First-principles data

Ag1 Cu2 Ru1 (F-43m)
functional: HSE06
formation enthalpy: 0.46 eV per atom

L1₂-ordered Pd3Ag
functional: vdW-DF2
volume per atom: 17.6 A^3/atom

Fe2 Ni1 W1 (I4/mmm)
functional: LDA
computed electronic band gap: 0.00 eV

Ni1 O3 Sn1 (R-3), uniaxial strain ε = -0.75% along [11-20]
functional: PBEsol
remark: without LO-TO splitting
highest-frequency Γ mode without LO–TO splitting: 586 cm⁻¹

Li1 S2 Y1 (P-3m1)
functional: PBEsol
lowest q = 0 optical phonon frequency ν_opt (minus sign if imaginary): 112.2 cm⁻¹
average electronic part of the relative permittivity: 6.268
long-wavelength index of refraction (isotropic average): 2.504
n_e − n_o: -0.261

Li2 O1 (P4_2/mnm)
functional: r2SCAN
computed electronic band gap: 4.21 eV
observed: Li2 O1 (Fm-3m): optical gap = 6.6 eV (optical absorption)

C4 N4 Pt1 Zn1 (P4_2/mcm)
functional: PET-OMAD-S+D3(BJ) (machine-learned potential)
formation enthalpy: 0.22 eV per atom

ZrNbTiN3 (P6322)
functional: HISS
volume per atom: 10.9 A^3/atom

Li8SF6 (R-3)
functional: r2SCAN
lowest q = 0 optical phonon frequency ν_opt (minus sign if imaginary): 136.0 cm⁻¹

Ba1 Hf2 O6 Sr1 (R3)
functional: r2SCAN
average electron effective mass: 0.47 mₑ

Cl6 Sn1 Zn1 (R-3), in the CdSnCl6 lattice
functional: HSE06
computed electronic band gap: 2.83 eV

Nb1 Re2 Ta3 (P4/mmm)
functional: r2SCAN
formation enthalpy: -0.36 eV per atom

Ca1 Cd1 Mg1 Zn2 (I-4m2)
functional: SG4
lowest q = 0 optical phonon frequency ν_opt (minus sign if imaginary): 97.43 cm⁻¹

BP (R-3m)
functional: WC
formation enthalpy: -0.36 eV per atom
observed: BP (cubic, F-43m): formation enthalpy = -115.5 kJ/mol (298 K)

H1 I2 Nd1 (P6_3/mmc), under +0.75% shear between [11-20] and [0001]
functional: HSE06+D3(BJ)
remark: doubtful: the cells may be in different spin or electronic states, so their differences needn't come from the stated change
maximum local spin moment: 2.924 μ_B

Ba2 S4 Si1 (P2_1/m)
functional: PBEsol
computed electronic band gap: 2.93 eV